DFT results

With BLYP, we obtain for NiPS3 [No. 12] (remark: it relaxed far from the starting structure) a computed band gap of 0.9 eV. When it is measured, the optical gap is 1.8 eV (roughly, the onset of absorption above weak d–d peaks, between 10 and 400 K, by spectroscopic ellipsometry, on a single crystal). With PBE0, we obtain for Cs2Sb [No. 62] a computed band gap of 1.3 eV. With revPBE, we obtain for K3GdF6 [No. 14] a computed band gap of 4.5 eV. With HSE06+D3, we obtain for R-phase BiFeO3 a computed band gap of 3.5 eV. With PBE0, we obtain for K2EuSiSe5 [No. 14] (using the r2SCAN-rVV10 relaxed structure) a computed band gap of 2.6 eV. When it is measured, the band gap is 2.0 eV (monoclinic). With r2SCANh, we obtain for zinc-blende BP [F-43m] (on the r2SCAN structure) a computed band gap of 1.9 eV. Experimentally, it has a band gap of 2.0 eV (zinc blende). With r2SCANh, we obtain for chalcopyrite AgAlS2 [I-42d] a computed band gap of 3.2 eV. In experiments on it, the band gap is 3.13 eV (chalcopyrite). With G0W0 from r2SCAN, plus r2SCAN's shift by spin-orbit coupling, we obtain for AgVO2(IO3)2 [No. 56] (structure relaxed at the r²SCAN level) a computed band gap of 3.0 eV. Calculations on columbite-type NiNb2O6 with optB86b-vdW yield a computed band gap of 1.2 eV. In the lab, it shows a band gap of 2.2 eV (columbite-type orthorhombic). With HSE, we obtain for NaSc(SeO3)2 [No. 62] (structure relaxed at the r²SCAN level) a computed band gap of 5.4 eV. Measurements on NaSc(SeO3)2 (Pnma) find an optical gap of 5.5 eV (298 K, UV-vis diffuse reflectance). Calculations on GaN (structure relaxed at the r²SCAN level) with r2SCAN0 yield a computed band gap of 4.2 eV. In experiments on it, the band gap is 3.44 eV (hexagonal, 298 K). With G0W0 from PBE, we obtain for rocksalt NaBr (using the r2SCAN-rVV10 relaxed structure) a computed band gap of 6.9 eV. Experiment gives it a band gap of 7.5 eV (rock-salt, approximate). With PBE0, we obtain for ErCl3 [No. 12] (remark: 4f levels left out) a computed band gap of 7.4 eV. With B3LYP, we obtain for Cs2CdGe3S8 [No. 19] (using the r2SCAN-rVV10 relaxed structure) a computed band gap of 3.7 eV. In the lab, Cs2CdGe3S8 (P212121) shows a band gap of 3.38 eV (orthorhombic). Calculations on K2PdSe10 [No. 55] (using the r2SCAN-rVV10 relaxed structure) with HSE yield a computed band gap of 1.6 eV. Calculations on CsLaP4O12 [P21] with HSE06+D3 yield a computed band gap of 7.3 eV. With HSE06+D3, we obtain for ThOS [No. 129] a computed band gap of 1.9 eV. Measurements on it find a band gap of 2.22 eV (single crystal, single-crystal optical absorption). With r2SCAN+rVV10, we obtain for orthorhombic BaCO3 [No. 62] a computed band gap of 4.9 eV. With HSEsol, we obtain for ZrNiSn half-Heusler a computed band gap of 0.6 eV. When ZrNiSn (F-43m) is measured, the band gap is 0.5 eV (half-Heusler, single crystal, angle-resolved photoemission spectroscopy). Calculations on zircon-type GdVO4 with HSE yield a computed band gap of 4.6 eV. Calculations on Ga2SnGeS6 [Fdd2] (on the r2SCAN+rVV10 structure) with LC-ωPBE yield a computed band gap of 7.0 eV. Calculations on ZrW2O8 [No. 198] (structure relaxed at the r²SCAN level) with G0W0 from HSE06 yield a computed band gap of 6.4 eV. In experiments on it, the optical gap is 4.0 eV (at an unstated temperature). Calculations on CsIO3 [No. 160] with HSE06, corrected for spin-orbit coupling yield a computed band gap of 4.4 eV. As measured, it has a band gap of 4.2 eV (powder). Calculations on Na2SO3 [No. 147] with B3LYP yield a computed band gap of 6.8 eV. Calculations on FePS3 [No. 12] with HSE06+D3 (remark: D3 may have made this false) yield a computed band gap of 2.8 eV. With optB86b-vdW, we obtain for Ba2V4Te3O18 [No. 15] a computed band gap of 2.8 eV. With GGA-PBEsol, we obtain for cubic vacancy-ordered double perovskite Rb2TeI6 a computed band gap of 1.1 eV. Measurements on Rb2TeI6 (P4/mnc) find an optical gap of 1.43 eV (optical). With HLE17, we obtain for defect chalcopyrite HgGa2S4 [I-4] (on the r2SCAN structure) a computed band gap of 2.3 eV. Measurements on HgGa2S4 (I-4) find a band gap of 2.84 eV. With optB88-vdW, we obtain for Sr3Cu2Sc2O5S2 [No. 139] a computed band gap of 1.8 eV. In experiments on it, the band gap is 3.1 eV. Calculations on BaSnS2 [No. 14] (using the r2SCAN-rVV10 relaxed structure) with QSGW with the vertex yield a computed band gap of 2.9 eV. In the lab, it shows a band gap of 2.4 eV (monoclinic). With BEEF-vdW, we obtain for GaAs a computed band gap of 0.0 eV. Experimentally, it has a band gap of 1.42 eV (298 K, direct). Calculations on BiCdO2Cl [P21/m] with BEEF-vdW yield a computed band gap of 2.9 eV.